DFT results

Ti₂HgCl₄ (C2/m) (at 0.5 gigapascals) was studied in r2SCAN+D3(BJ), where its distance from Ti to its farthest first-shell neighbor equals 2.771 Å and its ΔV/V0 equals -2.845 %. lead hafnium oxide (PbHfO₃) (C2/m) was studied in HSE06, where its mean atomic volume equals 15.3 A^3/atom. In experiments on PbHfO3 (Pbam), the volume is 14.12 Å³/atom (diffraction). Within HSE06, Sc4HfTiIn6 (I4/mmm) is found to have a DOS spin polarization near EF of 42.33 % and a maximum spin magnetic moment on a single atom of 1.304 μ_B. Ti₃WPd₂ (Cmmm) (at 1.5 gigapascals) was studied in EAM (force field) (remark: doubtful: it relaxed to a cell whose proportions differ from the given one's by over 8%), where its wavenumber of the lowest-lying optical phonon at the Brillouin zone centre (negative if imaginary) equals 38.62 cm^-1.